With HSEsol, we obtain for K₂MgSiSe₄ (C2, No. 5) a ΔHf of -1.15 eV per atom.
Calculations on SrHI (P4/nmm, No. 129) with HSE06 yield a calculated Eg^dir of 4.19 eV.
With HSE06, we obtain for cubic Be₃N₂ a calculated Eg^dir of 4.57 eV. In experiments on Be3N2 (Ia-3), the band gap is 3.8 eV (film, ellipsometry).
With r²SCAN, we obtain for Hf₂Se₃ (C2/m, No. 12) a net spin moment of 0.00 μB per atom.
Calculations on Mg₃Al (Pm3̄m, No. 221) with r²SCAN yield a bulk modulus of 49 GPa.
With r²SCAN, we obtain for K5Te3 (I4/m) a mass density of 3.15 g/cc, a formation energy ΔEcp relative to the most competing phases of -4 meV per atom and a crystal binding energy relative to isolated atoms of 2.56 eV per atom.
Calculations on trirutile Cr₂WO₆ with r²SCAN yield a mean atomic volume of 10.3 Å3/atom. When it is measured, the volume is 10.35 Å³/atom (diffraction).
With G0W0 with spin-orbit coupling, we obtain for NaYO₂ (R3̄m, No. 166) a calculated band-gap energy of 6.88 eV.
Calculations on stillwellite-type SrBPO₅ with HSE06 yield a calculated Eg^dir of 7.42 eV, a mass density of 3.73 g/cc and a formation energy ΔEcp relative to the most competing phases of -22 meV per atom. In the lab, it shows a density of 3.77 g/cm³ (trigonal, experimental density).
Calculations on Ti₂CS (P6₃/mmc, No. 194) with r²SCAN yield a mass density of 4.66 g/cc, a formation energy ΔEcp relative to the most competing phases of -56 meV per atom, a crystal binding energy relative to isolated atoms of 6.40 eV per atom and a density of states at the Fermi level of 0.24 per eV per atom. In the lab, it shows a density of 4.6 g/cm³ (polycrystal, spark plasma sintered).
With a photovoltaic cell's simulation (drift-diffusion, with HSE06's gap and AMSET on r2SCAN's bands), we obtain for ordered ZnTe₀.₈Se₀.₂ (P3m1, No. 156) a power conversion efficiency under 450 nm laser illumination of 23.3 %, a J–V curve fill factor at a laser wavelength of 450 nm of 81 %, an Isc per watt of incident laser power at 450 nm of 345 mA/W and an open-circuit photovoltage under laser excitation at 450 nm of 0.84 V.
With r2SCAN+U, we obtain for KCuNb₃O₉ (Pnc2, No. 30) a calculated Eg^dir of 1.97 eV.
With HSE06, we obtain for BaCaGe (Pnma) a calculated band-gap energy of 0.66 eV.
With r2SCAN+rVV10, we obtain for the (0001) surface of ScI3 (R-3) an ionization potential of 6.48 eV.
With AFQMC on cohesion (with the RPA's size correction), we obtain for Ba₂Ca(PO₄)₂ (C2/m, No. 12) an AFQMC cohesive energy of 5.76 eV per atom and a proportion of the cohesion energy arising from correlation effects of 34 %.
With r2SCAN, with a whole hole, we obtain for MgB₂O₄ (C2/c, No. 15) (element: B, hole: whole) an energy of the first inflection in the boron K-edge XANES in the full core-hole (FCH) approximation of 196.5 eV, a photon energy of the first B K-edge NEXAFS peak (FCH) of 196.9 eV, a σ_abs at the first B K-edge XAS peak (FCH) of 11.215 Mb and a position of the boron K-edge absorption maximum in the full core-hole (FCH) approximation of 196.9 eV.
With r2SCAN+DMFT at 600 K with a fixed double counting, paramagnetic, we obtain for TiV₂C₂ (R3̄m, No. 166) (double counting: fixed, bands: r2scan, kelvin: 600) a DMFT spectral gap in the paramagnetic state of 0.0 eV, a mass renormalisation factor within DMFT of 1.20, a DMFT persistent local moment of 0.10 μ_B and a DMFT instantaneous local magnetic moment of 1.715 μ_B.
With r²SCAN, we obtain for a Hf₃Nb₂Ga₃(213̄0) slab (P6₃/mcm, No. 193) a surface formation energy of 2.35 J/m².
With the RPA on formation and cohesion (on r2SCAN's orbitals), we obtain for Fe₄Al₃Si (P4/mmm, No. 123) a cohesive energy in the random-phase approximation of 4.13 eV per atom and a random-phase-approximation (RPA) formation energy of -0.258 eV per atom.
Calculations on Sc₂CoZn (P4/mmm, No. 123) with r²SCAN yield a net spin moment of 0.00 μB per atom.
Calculations on Mg₃NiO₄ (Pm3̄m, No. 221) with r2SCAN+U+rVV10 yield a bulk modulus of 178 GPa.
With r2SCANh, we obtain for Bi₂NiO₆ (P4₂/mnm, No. 136) (remark: the magnetic order is undecided) a net spin moment of 0.00 μB per atom.
With HSE06, we obtain for Na₄AgCl₅ (Immm, No. 71) a calculated band-gap energy of 4.28 eV.
Calculations on BaNiO₂ (Cmcm, No. 63) with DD-r2SCANH with spin-orbit coupling yield an energy by which the lowest direct gap exceeds the band gap with the DD-r2SCANH functional of 0.00 eV.
Calculations on orthorhombic SiSe₂ (Ibam, No. 72) with r2SCAN+rVV10 yield a mean atomic volume of 28.0 Å3/atom. Experimentally, it has a volume of 28.28 Å³/atom (diffraction).
Calculations on a NaNbO₂(0001) slab (P6₃/mmc, No. 194) with r²SCAN yield an ionization potential of 2.73 eV.
Calculations on SrH(OH) (P2₁/m, No. 11) with AFQMC on cohesion (against r2SCAN) yield a ΔE_coh (AFQMC − DFT) of -0.04 eV per atom.
With r²SCAN, we obtain for a Ni₂Zn₃Si(111) slab (Fd3̄m, No. 227) (without spin polarization) a surface formation energy of 1.64 J/m².
Calculations on galena (PbS) (Fm3̄m, No. 225) with the RPA on a second structure type (on r2SCAN's orbitals) yield a random phase approximation (RPA) relative energy of the sphalerite-type structure of 316 meV per atom.
Calculations on Ba₂HOI (Cmme, No. 67) with r2SCAN+rVV10 yield a bulk modulus of 25 GPa.
Calculations on Ba₂Sb₂O₇ (Imma, No. 74) with r²SCAN yield a ΔHf of -2.24 eV per atom.
With G0W0 with spin-orbit coupling, we obtain for Ag₂HgSnSe₂S₂ (Pc, No. 7) a calculated band-gap energy of 0.57 eV.